ZnSnSb2 (No. 122)
functional: r²SCAN+rVV10
E_f: -0.08 eV per atom

Ir3Ge7-type Mo3Sb7
functional: OFR2
spin magnetic moment of Mo: 0.00 Bohr magnetons

Cs2In2(Te4O10)(TeO3)2 (No. 2)
functional: revPBE
E_f: -1.14 eV per atom

LaV2Al20 (No. 227)
functional: optB86b-vdW
longitudinal acoustic velocity (vL): 7.12 km s⁻¹
transverse sound velocity vt: 4.24 km s⁻¹
Debye temperature TD: 545 K
expt.: Debye temperature = 430 K (CeCr2Al20-type cubic, powder, calorimetric, heat capacity)

InAs
functional: DFT (LDA)
E_f: -0.20 eV per atom
expt.: formation enthalpy = -58.6 kJ/mol, or -0.304 eV/atom (298 K)

LiV3O8 (No. 11)
functional: hybrid DFT (HSE06)
remark: the highest of several in any direction
ωLO(Γ): 1117 cm-1

trirutile ZnSb2O6
functional: rev-vdW-DF2
V/N: 11.6 Å3/atom
expt.: volume = 11.19 Å³/atom (diffraction)

211 MAX phase Ti2AlC
functional: optB88-vdW
elastic constant C33: 270 GPa
elastic constant C44: 108 GPa
elastic constant C66: 119 GPa

MgCu2-type CeAl2
functional: r²SCAN+D3
E_f: -0.50 eV per atom
expt.: formation enthalpy = -150 kJ/mol, or -0.5182 eV/atom (powder, 300 K, direct isoperibol calorimetry)

CaWO4 (I41/a)
functional: LAK
bulk modulus B0: 89 GPa
expt.: bulk modulus = 77.28 GPa (tetragonal, 295 K, Hill average of measured adiabatic single-crystal elastic constants)

Th3P4-type La3Te4
functional: optB86b-vdW
longitudinal acoustic velocity (vL): 3.65 km s⁻¹
transverse sound velocity vt: 1.97 km s⁻¹
Debye temperature TD: 206 K
expt.: Debye temperature = 205 K (calorimetric, low-temperature heat capacity)

V2CAs MAX phase
functional: PBE+D3
spin magnetic moment of V: 0.00 Bohr magnetons

hexagonal VSi2
functional: vdW-DF2
longitudinal acoustic velocity (vL): 8.38 km s⁻¹
transverse sound velocity vt: 5.37 km s⁻¹
Debye temperature TD: 738 K
expt.: longitudinal speed of sound = 8.757 km/s (ultrasonic), transverse speed of sound = 5.54 km/s (by ultrasonic measurement), Debye temperature = 660 K (calorimetric, low-temperature specific heat)

Zn3P2S8 (No. 118)
functional: PBE0
computed direct band gap: 4.29 eV
expt.: band gap = 3.12 eV (optical)

K3Cu3Th2S7 (No. 63)
functional: RPBE
length of lattice vector a: 4.126 Å
lattice parameter b: 14.854 Å
lattice constant c: 24.989 Å

hausmannite (Mn3O4), based on the r²SCAN + U crystal structure
functional: RPA
cohesive energy E_coh: 4.51 eV per atom
expt.: cohesive energy = 3226.6 kJ/mol (298 K)

1T-VSe2
functional: rVV10
bulk modulus B0: 37 GPa
expt.: bulk modulus = 46.5 GPa (1T trigonal, 300 K, high-pressure powder x-ray diffraction)

CsInCl3 (I4/m)
functional: revPBE+D3
length of lattice vector a: 17.195 Å
lattice constant c: 11.171 Å

1T-HfTe2 (P-3m1)
functional: BEEF-vdW
computed band gap: 0.00 eV

NaCl-type YS
functional: DFT (LDA)
E_f: -2.23 eV per atom

chalcopyrite ZnSnAs2 (I-42d)
functional: vdW-DF2
length of lattice vector a: 6.123 Å
lattice constant c: 12.307 Å
expt.: a = 5.851, c = 11.703 Å (experimental value quoted from earlier work)

wüstite (FeO)
functional: r²SCAN+U
longitudinal acoustic velocity (vL): 6.39 km s⁻¹
transverse sound velocity vt: 3.13 km s⁻¹
Debye temperature TD: 469 K
expt.: longitudinal speed of sound = 6.35 km/s (rock salt, polycrystal), transverse speed of sound = 3.06 km/s (rock salt, polycrystal), Debye temperature = 493 K (298 K, from elastic constants)

Zr2SnC MAX phase
functional: revPBE
bulk modulus B0: 123 GPa

SrMn2As2 (No. 164)
functional: r²SCAN+D4
V/N: 23.5 Å3/atom

zinc-blende BP (No. 216)
functional: r²SCAN0
computed band gap: 2.71 eV
expt.: band gap = 2.0 eV (zinc blende)

A15 V3Ga (No. 223)
functional: BLYP
V/N: 14.2 Å3/atom

beta-Ga2Se3 (No. 9)
functional: OFR2
length of lattice vector a: 6.673 Å
lattice parameter b: 11.687 Å
lattice constant c: 6.645 Å
interaxial angle β: 108.72 deg
expt.: a = 6.661, b = 11.652, c = 6.649 Å (X-ray powder diffraction, on the paper's own axes)

GaSb
functional: optB88-vdW
V/N: 29.8 Å3/atom

CsGdZnTe3 (No. 63)
functional: HSE06+D3
E_f: -1.27 eV per atom

L12 LaPd3 (No. 221)
functional: PET-OMATPES (a learned potential that was trained on r²SCAN), at its own relaxed structure and not DFT's
V/N: 18.6 Å3/atom
expt.: volume = 18.98 Å³/atom (diffraction)

Heusler Co2FeSi
functional: rVV10
total magnetic moment per atom: 1.34 μB/atom
expt.: saturation moment per atom = 1.492 μB (L2_1 Heusler, 5 K, SQUID magnetometry)

Bi2CdS4 (No. 12), geometry from r2SCAN plus rVV10 nonlocal correlation
functional: G0W0@PBE
computed direct band gap: 2.03 eV